rhombohedral In2AlGaSb4 in R3m, no. 160, 1 + 1 superlattice by PBE+D3(BJ) (remark: doubtful) => shear modulus (VRH average) 22.14 GPa, isotropic Young's modulus in the Voigt–Reuss–Hill (VRH) scheme 57.25 GPa, elastic stiffness constant C11 77.33 GPa, elastic stiffness constant C12 34.29 GPa, elastic stiffness constant C13 25.28 GPa, elastic stiffness constant C33 90.08 GPa
hexagonal Co3SiGe in P-6m2, no. 187, 1 + 1 superlattice by PET-OMat-S (machine-learned potential) => shear modulus (VRH average) 56.38 GPa, isotropic Young's modulus in the Voigt–Reuss–Hill (VRH) scheme 152.8 GPa, elastic stiffness constant C11 261.1 GPa, elastic stiffness constant C12 139.1 GPa, elastic stiffness constant C13 114.1 GPa, elastic stiffness constant C33 325.1 GPa
monoclinic Zr2Ta2Si3Ge in Pm, no. 6 by PET-MAD-S 1.6 (machine-learned potential) => shear modulus (VRH average) 72.33 GPa, isotropic Young's modulus in the Voigt–Reuss–Hill (VRH) scheme 185.5 GPa, Γ-point frequency of the computational cell's topmost phonon branch 428.1 1/cm, Hill-averaged Poisson ratio 0.282, longitudinal sound velocity vl (polycrystalline) 5.324 km/s, aggregate shear-wave velocity VS 2.931 km/s
GaSb (gallium antimonide) by DFT (PBE) (remark: doubtful) => shear modulus (VRH average) 27.71 GPa, isotropic Young's modulus in the Voigt–Reuss–Hill (VRH) scheme 68.88 GPa, elastic stiffness constant C11 71.06 GPa, elastic stiffness constant C12 31.49 GPa, elastic stiffness constant C44 34.72 GPa, Hill-averaged Poisson ratio 0.243; vs experiment: shear modulus 34.2 GPa (isotropic average of measured elastic constants), Young's modulus 76 GPa (cubic, 298 K), C11 88.39 GPa (298 K, ultrasonic wave velocities), C12 40.27 GPa (zinc blende, 300 K), C44 43.3 GPa (single crystal, 298 K, adiabatic), Poisson's ratio 0.248 (isotropic average of measured elastic constants)
monoclinic HfZrTi2N4 in P2/m, no. 10, 2 + 2 superlattice by MACE-MPA-0 (machine-learned potential) => shear modulus (VRH average) 126.8 GPa, isotropic Young's modulus in the Voigt–Reuss–Hill (VRH) scheme 325.2 GPa, Hill-averaged Poisson ratio 0.282, longitudinal sound velocity vl (polycrystalline) 7.209 km/s, aggregate shear-wave velocity VS 3.974 km/s, Debye temperature derived from elastic moduli 594.8 K
trigonal K2SnGeSb2 in P3m1, no. 156, 2 + 2 superlattice by PET-OMAD-S (machine-learned potential) => shear modulus (VRH average) 14.15 GPa, isotropic Young's modulus in the Voigt–Reuss–Hill (VRH) scheme 35.26 GPa, Hill-averaged Poisson ratio 0.246, longitudinal sound velocity vl (polycrystalline) 3.145 km/s, aggregate shear-wave velocity VS 1.826 km/s, Debye temperature derived from elastic moduli 187.2 K
rhombohedral Na2TaNbO6 in R3, no. 146 by MACE-MPA-0 (machine-learned potential) => shear modulus (VRH average) 57.66 GPa, isotropic Young's modulus in the Voigt–Reuss–Hill (VRH) scheme 147.4 GPa, elastic stiffness constant C11 208.4 GPa, elastic stiffness constant C12 68.79 GPa, elastic stiffness constant C13 64.16 GPa, elastic stiffness constant C33 186.7 GPa
La2AlGaO6 in P4/mmm, 1 + 1 superlattice by DFT (PBEsol) => shear modulus (VRH average) 123.1 GPa, isotropic Young's modulus in the Voigt–Reuss–Hill (VRH) scheme 306.9 GPa
monoclinic Al2Ga2PAs2Sb in Cm, no. 8, 2 + 2 superlattice by PET-OMAD-S+D3(BJ) (machine-learned potential) => shear modulus (VRH average) 34.48 GPa, isotropic Young's modulus in the Voigt–Reuss–Hill (VRH) scheme 88.54 GPa, Hill-averaged Poisson ratio 0.284, empirical-model Hv 5.207 GPa, longitudinal sound velocity vl (polycrystalline) 5.036 km/s, aggregate shear-wave velocity VS 2.767 km/s
hexagonal MoB2 (molybdenum diboride) in P6_3/mmc, no. 194 by PET-MAD-S 1.6 (machine-learned potential) => shear modulus (VRH average) 199.5 GPa, isotropic Young's modulus in the Voigt–Reuss–Hill (VRH) scheme 472.2 GPa, elastic stiffness constant C11 502.1 GPa, elastic stiffness constant C12 100.8 GPa, elastic stiffness constant C13 127.6 GPa, elastic stiffness constant C33 523.3 GPa; vs experiment: MoB2 (phase not stated): Young's modulus 569 GPa
orthorhombic SnPbSi4Ge6 in Pmm2, no. 25, 1 + 1 superlattice by DFT-LDA => shear modulus (VRH average) 50.40 GPa, isotropic Young's modulus in the Voigt–Reuss–Hill (VRH) scheme 122.7 GPa, Hill-averaged Poisson ratio 0.218, longitudinal sound velocity vl (polycrystalline) 5.128 km/s, aggregate shear-wave velocity VS 3.080 km/s, Debye temperature derived from elastic moduli 357.9 K
monoclinic CuAgPdSn in P2_1, no. 4, 2 + 2 superlattice by PET-OMat-S (machine-learned potential) => shear modulus (VRH average) 28.47 GPa, isotropic Young's modulus in the Voigt–Reuss–Hill (VRH) scheme 78.37 GPa, Hill-averaged Poisson ratio 0.376, longitudinal sound velocity vl (polycrystalline) 3.818 km/s, aggregate shear-wave velocity VS 1.700 km/s, Debye temperature derived from elastic moduli 223.4 K
cubic CaZrIr4 in F-43m, no. 216, 1 + 1 superlattice by PET-OMAD-S (machine-learned potential) => shear modulus (VRH average) 88.35 GPa, isotropic Young's modulus in the Voigt–Reuss–Hill (VRH) scheme 234.4 GPa, Γ-point frequency of the computational cell's topmost phonon branch 247.6 1/cm, Hill-averaged Poisson ratio 0.326, longitudinal sound velocity vl (polycrystalline) 4.816 km/s, aggregate shear-wave velocity VS 2.445 km/s
monoclinic TiWV2O8 in P2, no. 3, 1 + 1 superlattice by PET-OMat-S (machine-learned potential) => shear modulus (VRH average) 80.91 GPa, isotropic Young's modulus in the Voigt–Reuss–Hill (VRH) scheme 211.8 GPa, Γ-point frequency of the computational cell's topmost phonon branch 851.6 1/cm, Hill-averaged Poisson ratio 0.309, longitudinal sound velocity vl (polycrystalline) 7.115 km/s, aggregate shear-wave velocity VS 3.739 km/s
orthorhombic InGaAl4P2As4 in Pmm2, no. 25, 1 + 1 superlattice by PET-OMAD-S (machine-learned potential) => shear modulus (VRH average) 35.34 GPa, isotropic Young's modulus in the Voigt–Reuss–Hill (VRH) scheme 90.47 GPa, Hill-averaged Poisson ratio 0.280, empirical-model Hv 5.336 GPa, longitudinal sound velocity vl (polycrystalline) 5.396 km/s, aggregate shear-wave velocity VS 2.982 km/s
GdScO3 in P-3m1, 2 + 2 superlattice by MACE-MPA-0 (machine-learned potential) => shear modulus (VRH average) 31.75 GPa, isotropic Young's modulus in the Voigt–Reuss–Hill (VRH) scheme 88.95 GPa, elastic stiffness constant C11 237.7 GPa, elastic stiffness constant C12 149.0 GPa, elastic stiffness constant C13 111.3 GPa, elastic stiffness constant C33 167.6 GPa
trigonal Co2Cu2AlIn in P3m1, no. 156, 1 + 1 superlattice by SevenNet-0 (machine-learned potential) => shear modulus (VRH average) 41.30 GPa, isotropic Young's modulus in the Voigt–Reuss–Hill (VRH) scheme 112.2 GPa, elastic stiffness constant C11 207.7 GPa, elastic stiffness constant C12 135.4 GPa, elastic stiffness constant C13 73.22 GPa, elastic stiffness constant C33 212.2 GPa
orthorhombic MnFeCoNi in Pmmn, no. 59, 1 + 1 superlattice by PET-OMat-S (machine-learned potential) => shear modulus (VRH average) 52.61 GPa, isotropic Young's modulus in the Voigt–Reuss–Hill (VRH) scheme 141.6 GPa, Hill-averaged Poisson ratio 0.346, longitudinal sound velocity vl (polycrystalline) 5.198 km/s, aggregate shear-wave velocity VS 2.523 km/s, Debye temperature derived from elastic moduli 374.2 K; vs experiment: MnFeCoNi (Fm-3m): shear modulus 77 GPa (polycrystal), Poisson's ratio 0.22 (polycrystal)
orthorhombic BaAl2Ga2 in Cmm2, no. 35, 2 + 2 superlattice by PET-OMAD-S (machine-learned potential) => shear modulus (VRH average) 26.66 GPa, isotropic Young's modulus in the Voigt–Reuss–Hill (VRH) scheme 67.99 GPa, Hill-averaged Poisson ratio 0.275, longitudinal sound velocity vl (polycrystalline) 4.171 km/s, aggregate shear-wave velocity VS 2.324 km/s, Debye temperature derived from elastic moduli 273.9 K
monoclinic Pb3CdTe2Se2 in Cm, no. 8, 1 + 1 superlattice by GFN1-xTB (tight binding) => shear modulus (VRH average) 27.73 GPa, isotropic Young's modulus in the Voigt–Reuss–Hill (VRH) scheme 73.73 GPa, Γ-point frequency of the computational cell's topmost phonon branch 164.0 1/cm, Hill-averaged Poisson ratio 0.330, longitudinal sound velocity vl (polycrystalline) 3.556 km/s, aggregate shear-wave velocity VS 1.792 km/s
GaSbSe3 in Cc by MACE-MPA-0 (machine-learned potential) => shear modulus (VRH average) 8.95 GPa, isotropic Young's modulus in the Voigt–Reuss–Hill (VRH) scheme 23.09 GPa, Γ-point frequency of the computational cell's topmost phonon branch 226.0 1/cm, Hill-averaged Poisson ratio 0.290, longitudinal sound velocity vl (polycrystalline) 2.527 km/s, aggregate shear-wave velocity VS 1.373 km/s
trigonal ordered Al0.5Ga0.5As in P3m1, no. 156, 1 + 1 superlattice by MACE-MPA-0+D3(BJ) (machine-learned potential) => shear modulus (VRH average) 33.39 GPa, isotropic Young's modulus in the Voigt–Reuss–Hill (VRH) scheme 88.24 GPa
tetragonal ordered InP0.5As0.5 in P-4m2, no. 115 by BLYP => shear modulus (VRH average) 26.31 GPa, isotropic Young's modulus in the Voigt–Reuss–Hill (VRH) scheme 65.82 GPa, elastic stiffness constant C11 83.72 GPa, elastic stiffness constant C12 16.05 GPa, elastic stiffness constant C13 32.20 GPa, elastic stiffness constant C33 68.24 GPa
monoclinic Sc2In2AlGaN6 in Cm, no. 8, 1 + 1 superlattice by PET-OMat-S (machine-learned potential) => shear modulus (VRH average) 62.75 GPa, isotropic Young's modulus in the Voigt–Reuss–Hill (VRH) scheme 164.1 GPa, Γ-point frequency of the computational cell's topmost phonon branch 658.4 1/cm